{"compound": "Y2CrMoCSi2", "space_group": "Cm", "system": "(010) surface, 3.7 Å film", "method": "HSE06", "remark": "doubtful", "electron affinity [eV]": 3.5}
{"compound": "tetragonal AuPtCa2N", "space_group": "P4/mmm", "system": "S dopant on a N site, substituted fraction x = 1/8", "method": "r2SCAN", "substitutional energy [eV]": -0.3}
{"compound": "monoclinic SnPd8Pt2", "space_group": "C2/m", "method": "PBEsol", "volume per atom [Å³ per atom]": 15}
{"compound": "tetragonal CaCs2I4", "space_group": "I4/mmm", "method": "r2SCAN+D3(BJ)", "calculated VBM–CBM gap [eV]": 4.2}
{"compound": "tetragonal MoTa5", "space_group": "P4/mmm", "method": "EAM (force field)", "Hill-averaged shear modulus G_H [GPa]": 72.22, "E_VRH [GPa]": 193.4, "elastic stiffness coefficient c11 [GPa]": 266.5, "elastic stiffness coefficient c12 [GPa]": 165.1, "elastic stiffness coefficient c13 [GPa]": 164.1, "elastic stiffness coefficient c33 [GPa]": 279.4}
{"compound": "orthorhombic PtNbSi", "space_group": "Pnma", "method": "LDA", "remark": "doubtful: it includes the strain energy of another functional's geometry", "E_f [eV atom⁻¹]": -0.9}
{"compound": "orthorhombic PdIrSi2", "space_group": "Pmc21", "method": "HSE06", "calculated VBM–CBM gap [eV]": 0.0}
{"compound": "tetragonal Mg2RbCsSb2", "space_group": "P4mm", "system": "neutral vacant Mg site, 24-atom host supercell", "method": "SCAN", "remark": "doubtful: the moment doesn't fit the electron count, so bands are partly filled on this k-mesh", "total spin moment m_s of the cell [μB]": 1.5, "max. atomic spin moment m_s [μB]": 0.151}
{"compound": "rhombohedral Ga2NAs", "space_group": "R3m", "system": "neutral Ga-on-As antisite defect, 28-atom host supercell", "method": "PBEsol", "N(E) within ~0.4 eV of E_F [states/eV per atom]": 0.177}
{"compound": "rhombohedral CoSrGe2", "space_group": "R-3m", "method": "PBEsol", "N(E) within ~0.2 eV of E_F [states/eV per atom]": 0.755, "average v_F [10⁵ m/s]": 3.252, "spin polarization near E_F [%]": -20.57, "max. atomic spin moment m_s [μB]": 0.354}
{"compound": "trigonal Ge2SSe", "space_group": "P3m1", "system": "Bi dopant on a Se site, substituted fraction x = 1/9", "method": "MACE-MPA-0 (machine-learned potential)", "remark": "doubtful: it includes the strain energy of another functional's geometry", "substitutional energy [eV]": 1.2}
{"compound": "(001)-oriented tetragonal yttrium dicarbide surface", "system": "t_film = 6.1 Å", "method": "PBEsol", "surface energy [J m-2]": 1.1}
{"compound": "AlBiSe", "space_group": "P21/m", "system": "sheet, 1 layer", "method": "rVV10", "electron affinity [eV]": 3.5}
{"compound": "(101)-oriented tetragonal ZnLaPO surface", "space_group": "P4/nmm", "system": "t_film = 10.9 Å", "method": "r2SCAN+D3(BJ)", "remark": "doubtful: it includes the strain energy of another functional's geometry", "surface energy [J m-2]": 1.1}
{"compound": "(010)-oriented orthorhombic HgCdMgS3 surface", "space_group": "Imm2", "system": "t_film = 10.3 Å", "method": "r2SCAN+rVV10+SOC", "electron affinity [eV]": 4.3}
{"compound": "tetragonal rubidium aluminate (RbAlO2)", "space_group": "I-42d", "method": "HSE06", "volume per atom [Å³ per atom]": 16, "measured": "RbAlO2 (Fd-3m): volume 15.47 Å³/atom (diffraction)"}